DFT results

formula; space group; functional; remark; largest spin moment on one atom [μB]; measured
α-NaMnO2; C2/m; r²SCAN; not the ground state; 3.706; ordered moment 2.92 μB (for Mn)